Simulation summary

Calculations on Ag9Zn2 (C2/m) with DFT-r2SCAN yield a density of 9.954 g/cm³, a mean distance to the nearest neighbour of 2.841 Å, a lattice constant a of 14.66 Å, a lattice constant b of 4.052 Å, a lattice constant c of 6.407 Å and a β of the conventional cell of 105.1 °.

Calculations on ZrPd (P4/nmm) with PET-MAD-S 1.6 (machine-learned potential) yield an energy of formation of -0.6 eV/atom. Measurements on ZrPd (Cm) find a formation enthalpy of -122.6 kJ/mol (high-temperature mixing calorimetry at 1400 K).

With DFT-PBEsol, we obtain for Cd2MgZn3S6 (Pm) an energy of formation of -0.8 eV/atom.

Calculations on Ti3V3MoCo (R-3) with DFT-HSE06 yield an energy of formation of 0.1 eV/atom.

With OFR2, we obtain for Cr3Mo3Si2 (R-3) a calculated band gap of 0.0 eV.

With DFT-PBEsol, we obtain for GaCoF6 (R-3) (at 10 GPa) a calculated band gap of 0.0 eV.

Calculations on Ta2Mn3Al (Cmmm) with PET-OMat-S (machine-learned potential) yield a lowest optical phonon at the zone centre (negative if imaginary) of 104.4 cm⁻¹.

Calculations on antifluorite Mg2Ge (Fm-3m) (+2% uniaxial strain along [001]) with mTASK yield a median energy of the optical transitions of 4.369 eV.

With BEEF-vdW, we obtain for TaV2Ni6Cd3 (Cmmm) a density of states within about 0.4 eV of the Fermi level of 0.913 states/eV per atom.

With MACE-MPA-0 (machine-learned potential), we obtain for delafossite AgAlO2 (R-3m) (ε_[1-100] = -1.6%, uniaxial) a volume of 11 Å³/atom. Experiment gives unstrained AgAlO2 (P63/mmc) a volume of 11.09 Å³/atom (diffraction).

With DFT-PBEsol, we obtain for Sc4PdPt2Ga (R-3m) (+1.5% uniaxial strain along [0001]) a density of states within about 0.2 eV of the Fermi level of 0.612 states/eV per atom, an energy relative to the unstrained cell of 1.772 meV/atom and a uniaxial stress, positive in tension of 2.164 GPa.

With LDA (VWN), we obtain for a sheet of Mo2S3Te a hole mass (harmonic mean over directions) of 3.784 m_e.

Calculations on NiAgIr3 (Cm) with OFR2 yield a density of states within about 0.2 eV of the Fermi level of 1.241 states/eV per atom.

Calculations on C6H16CoN10O8 (P-1) with rVV10 yield a net moment of 0.1 μB/atom.

Calculations on MnIn2AlO6 (R3) with DFT (LDA) yield a net moment of 0.4 μB/atom.

Calculations on IrMn2Al3 (P4/mmm) with optPBE-vdW yield a volume of 13 Å³/atom.

Calculations on BaLaSe2F (P4/nmm) with DFT-PBEsol yield an energy of formation of -2.5 eV/atom.

Calculations on TiBrI2 (Ama2) (ε_[010] = +2%, uniaxial) with vdW-DF-cx (remark: doubtful: the k-mesh, or the interpolation on it, may be too coarse) yield a density of states within about 0.2 eV of the Fermi level of 1.195 states/eV per atom, a spin polarisation near the Fermi level of 83.65 % and a largest spin moment on one atom of 0.453 μB.

Calculations on Ti4FeCu3 (P4/mmm) with DFT-r2SCAN (remark: doubtful) yield a transverse speed of sound in a polycrystal of 2.590 km/s and an elastic Debye temperature of 359.2 K.

Calculations on Al2Ge2O7 (C2/m) (at 9 GPa) with DFT-r2SCAN yield an elastic Debye temperature of 667.0 K.

Calculations on VPt (P4/mmm) with optPBE-vdW yield an energy of formation of -0.6 eV/atom.

With HSE06+D3, we obtain for CO2 (R-3c) a volume of 15 Å³/atom. Measurements on CO2 (Pa-3) find a volume of 14.82 Å³/atom (150 K, diffraction).

Calculations on BaSr4SnS6 (C2/m) with PET-MAD-S 1.6 (machine-learned potential) yield a volume of 28 Å³/atom.

Calculations on Tl3AlSn4 (Cmmm) with MS-PBEl (remark: doubtful) yield a density of states within about 0.2 eV of the Fermi level of 0.388 states/eV per atom.